Computed values

- BaHgS₂ (space group Pmc2₁, no. 26): LAK unit-cell edge length a 4.292 Å, b 14.753 Å, unit-cell parameter c 7.504 Å; vs lab value: a = 4.217, b = 14.409, c = 7.335 Å (296 K, diffraction, on the paper's own axes)
- rock-salt NaCl (space group Fm-3m): BLYP unit-cell edge length a 5.761 Å; vs lab value: a = 5.64 Å (cubic)